Calculated properties

Pt₄NiPd₄ [I4/mmm, No. 139]
functional: DFT (r2SCAN)
electronic density of states near the Fermi level (within about 0.4 eV): 1.216 states/eV per atom
spin polarisation near the Fermi level: -34.22 %
maximum local spin moment: 1.108 μ_B

Ni8B3C [P422]
functional: SCAN
remark: doubtful: it includes the strain energy of another functional's geometry
formation energy referenced to the I4/mcm phases of Ni₂B and Ni₂C: -0.755 meV per atom

dialuminum triselenide [Imm2, No. 44]
functional: DFT (PBEsol)
volume per atom: 24.6 Å3/atom
measured: Al2Se3 (Cc): volume 24.63 Å³/atom (diffraction)

SnNa₂I₃Cl [Amm2, No. 38]
functional: DFT (PBEsol)
calculated band gap: 2.08 eV

(11-20)-oriented NbTa₂VC₄ surface [R3m, No. 160], 4.6 Å thick layer
functional: HISS
remark: doubtful: it includes the strain energy of another functional's geometry
γ_surf: 3.70 J/m²

(11-20)-oriented Sn₂CuPd surface [P-3m1, No. 164], 4.1 Å thick layer
functional: DFT (r2SCAN)
remark: doubtful
work function φ: 4.49 eV

Nb₄TaHfN₆ [P-6m2, No. 187]
functional: r2SCAN+SOC
electronic density of states near the Fermi level (within about 0.4 eV): 0.230 states/eV per atom

SrCaNI [P-6m2], neutral N vacancy, 32-atom cell, from the pure elements
functional: DFT (PBEsol)
remark: doubtful
defect formation enthalpy ΔHf: 3.07 eV

Pb5CdS6 [C2/m], (010) surface, 18.5 Å film
functional: DFT (PBEsol)
E_vac − E_CBM: 3.95 eV

In₃Au₁₂Cr [P4/mmm, No. 123], neutral Oᵢ, supercell of 32 atoms
functional: r2SCAN+rVV10
electronic density of states near the Fermi level (within about 0.4 eV): 0.329 states/eV per atom
spin polarisation near the Fermi level: -0.26 %
net spin magnetisation per cell: 8.627 μ_B
maximum local spin moment: 3.959 μ_B

RuCu5 [C2/m], (100) surface, 15.4 Å film
functional: optB88-vdW
work function φ: 4.96 eV

ordered LaGa₀.₇₅Al₀.₂₅ [Pmm2, No. 25]
functional: DFT (r2SCAN)
cell parameter a: 4.265 Å
b-axis lattice constant: 4.630 Å
unit-cell parameter c: 11.51 Å
ρ_calc: 5.786 g/cm³
avg. NN distance rNN: 2.940 Å
average bond length from Al to its 2 closest atoms: 2.620 Å